Simulation summary

Crystal & Space group & System & observed & Method & Remark & Result \\
\hline
VCu2 & Cmcm & - & - & BLYP & doubtful: it includes the strain energy of another functional's geometry & formation energy from the elements 0.19 eV per atom \\
hexagonal BaMgOPo & P6$_{3}$mc, #186 & +1% biaxial strain in the (0001) plane & - & r²SCAN & - & theoretical smallest direct gap 2.417 eV \\
monoclinic Sc$_{4}$TiVPt$_{6}$ & C2/m, #12 & - & - & r²SCAN+rVV10 & - & atomic volume 16.7 Å3/atom \\
monoclinic ordered AgInZrTe$_{1.5}$Se$_{1.5}$ & Pm, #6 & - & - & HSE06 & - & theoretical electronic band gap 0.60 eV \\
cubic BN & F-43m, #216 & +2% uniaxial strain along [001], other dimensions held & unstrained BN (F-43m): electronic permittivity = 4.5; unstrained BN (cubic (zincblende), F-43m): refractive index = 2.117 (at 589 nm, 300 K); unstrained BN (hexagonal layered (hBN), P63/mmc): size of the birefringence = 0.9 (single crystal, at 250 nm, optically negative, imaging spectroscopic ellipsometry) & r²SCAN & - & lowest optical phonon frequency at Γ (imaginary shown as negative) 1008 1/cm; one-third of the trace of the high-frequency dielectric tensor 4.477; static refractive index n(0) averaged over directions 2.116; Δn (n$_{e}$ − n$_{o}$) 0.021 \\
tetragonal NbMo$_{2}$Pt & P4$_{2}$/mmc, #131 & - & - & PBEsol & - & incompressibility 266 GPa \\
cubic NbW & Pm-3m, #221 & - & - & rMS-RPBEl & - & atomic volume 16.7 Å3/atom \\
cubic Sc$_{3}$SiC & Pm-3m, #221 & - & - & PBEsol & - & formation energy from the elements -0.75 eV per atom \\
orthorhombic K$_{2}$PtO$_{2}$ & Cmc2$_{1}$, #36 & - & - & PBEsol & - & static dielectric constant κ 8.8 \\
tetragonal AlPS$_{4}$ & I-4, #82 & -1% biaxial strain in the (001) plane & - & PBEsol on HSE06 bands with spin–orbit coupling & - & directionally averaged electron mobility at 300 K 37.22 cm²/(V s); electron mobility at 300 K averaged over directions in the strained plane 29.56 cm²/(V s); electron mobility μ$_{e}$ normal to the strain plane at 300 K 52.53 cm²/(V s); isotropically averaged hole mobility (T = 300 K) 18.02 cm²/(V s); average hole drift mobility in the plane of strain at 300 K 16.90 cm²/(V s); hole mobility μ$_{⊥}$ at 300 K (perpendicular to the strain plane) 20.27 cm²/(V s) \\
RbLi2Sb & Fm-3m & - & - & r²SCAN & - & harmonic average of the effective mass of holes over crystal directions 0.266 m_e \\
tetragonal LaAgMgAl$_{4}$ & P4/mmm, #123 & - & - & SOGGA & - & atomic volume 20.6 Å3/atom \\
orthorhombic Ca$_{2}$VO$_{3}$ & Immm, #71 & +0.8% uniaxial strain along [010] & - & PBEsol & - & net magnetization 0.00 μB per atom \\
monoclinic Bi$_{3}$SbTe$_{6}$ & Pm, #6 & - & - & rVV10 & - & formation energy from the elements -0.20 eV per atom \\
Co3Si & Pm-3m & +0.75% biaxial strain in the (111) plane & - & SevenNet-l3i5 (machine-learned potential) & without LO-TO splitting & highest Γ-point phonon frequency 292 1/cm \\
tetragonal PbGe$_{9}$ & I-4m2, #119 & - & - & r²SCAN & - & formation energy from the elements 0.08 eV per atom \\